First-principles data

formula, symmetry, method, remark, result, measured
LiSr₂TaO₅, #46, BEEF-vdW, -, calculated min. direct gap 1.06 eV, -
Hf₂N₂Te, #137, DFT-HSE06, -, calculated min. direct gap 2.09 eV; calculated band gap with SOC 1.96 eV, -
Ag₃TaTe₄, #121, DFT-HSE06, -, calculated min. direct gap 1.39 eV, -
Ca₂ZnSn₂O₇, #36, DFT-HSE06, -, calculated min. direct gap 3.78 eV, -
Rb₂UBr₆, #14, HSEsol, -, calculated min. direct gap 3.03 eV; crystallographic density D_x 4.32 g/cm^3; signed distance to the hull of all other phases (positive above) 6 meV per atom, -
La₃ZnGaSeS₆, #173, DFT-HSE06, -, calculated min. direct gap 3.24 eV; calculated band gap with SOC 2.92 eV, -
KBaVO3(SeO3), Pbcm, DFT-HSE06, -, calculated min. direct gap 3.23 eV; calculated band gap with SOC 3.20 eV, -
K4LiFeSi2O8, Pca21, DFT-HSE06, -, calculated min. direct gap 3.90 eV, -
Y5Bi2InS12, C2/c, DFT-HSE06, -, calculated min. direct gap 2.20 eV; crystallographic density D_x 4.39 g/cm^3, -
double perovskite La₂MgSnO₆, -, DFT-HSE06, -, calculated min. direct gap 4.81 eV, -
SrBi₂Se₄, #166, r²SCAN+rVV10, -, calculated min. direct gap 0.94 eV, -
Ge₁₁S₂, #63, DFT-HSE06, -, calculated min. direct gap 0.63 eV; calculated band gap with SOC 0.56 eV; crystallographic density D_x 4.32 g/cm^3; signed distance to the hull of all other phases (positive above) 35 meV per atom, -
LiAgZnSiO₄, #82, DFT-HSE06, -, calculated min. direct gap 3.77 eV; calculated band gap with SOC 2.82 eV, -
Cu₃AlSiSe₅, #9, DFT-HSE06, -, calculated min. direct gap 0.64 eV; calculated band gap with SOC 0.62 eV; crystallographic density D_x 4.94 g/cm^3; signed distance to the hull of all other phases (positive above) 67 meV per atom, -
Re₂Se₃S, #2, DFT-HSE06, -, calculated min. direct gap 1.90 eV; calculated band gap with SOC 1.67 eV, -
Nd₂ZnO₄, #138, DFT-HSE06, 4f levels left out, calculated min. direct gap 2.97 eV; calculated band gap with SOC 2.96 eV, -
diphosphorus triselenide, #14, HSE06+D3, -, calculated min. direct gap 2.46 eV; calculated band gap with SOC 2.22 eV; crystallographic density D_x 4.32 g/cm^3; signed distance to the hull of all other phases (positive above) -10 meV per atom, -
SrGeN₂, #122, DFT-HSE06, -, calculated min. direct gap 3.91 eV; calculated band gap with SOC 3.91 eV, -
calcium silicon nitride, #19, DFT-HSE06, -, calculated min. direct gap 4.64 eV, "CaSiN2 (orthorhombic, Pbca): optical gap 4.16 eV (approximate value, diffuse reflection spectrum)"
Li₃Ga₃As₄O₁₂, #220, DFT-HSE06, -, calculated min. direct gap 5.49 eV, -
Ruddlesden-Popper barium orthoplumbate, -, DFT-HSE06, -, calculated min. direct gap 3.28 eV; calculated band gap with SOC 2.53 eV; crystallographic density D_x 7.37 g/cm^3; signed distance to the hull of all other phases (positive above) -25 meV per atom, "optical gap 1.45 eV (from a Tauc plot, at an unstated temperature, by diffuse reflectance, on a powder), density 7.34 g/cm³ (tetragonal)"
B₇O₂N₅F₂, #4, r²SCAN+rVV10, -, calculated min. direct gap 5.34 eV, -
Cu2BeSiSe2S2, C2, DFT-HSE06, -, calculated min. direct gap 2.34 eV; calculated band gap with SOC 2.27 eV; crystallographic density D_x 4.39 g/cm^3; signed distance to the hull of all other phases (positive above) 46 meV per atom, -
cadmium silicon diarsenide, #33, DFT-HSE06, -, calculated min. direct gap 1.56 eV, CdSiAs2 (I-42d): band gap 1.6 eV
Bi₆RhThO₈(NO₃)₈, #8, DFT-HSE06, -, calculated min. direct gap 3.38 eV, -
MgNb2O6, P-31m, DFT-HSE06, -, calculated min. direct gap 4.72 eV; calculated band gap with SOC 4.58 eV, "MgNb2O6 (Pbcn): optical gap 4.2 eV (single crystal, 15 K, optical absorption edge)"
Sr2GdOsO6, C2/m, DFT-HSE06, -, calculated min. direct gap 2.35 eV, -
VSi2O6, C2, r²SCAN+U, -, calculated min. direct gap 1.17 eV, -
CdGa₂SiAs₄, #121, DFT-HSE06, -, calculated min. direct gap 1.26 eV; calculated band gap with SOC 1.18 eV, -
β-mercury tetraborate, -, DFT-HSE06, -, calculated min. direct gap 3.70 eV; calculated band gap with SOC 3.53 eV, -
GeSiO₄, #5, DFT-HSE06, -, calculated min. direct gap 6.31 eV, -
Al2SiS, I-42d, DFT-HSE06, -, calculated min. direct gap 2.14 eV, -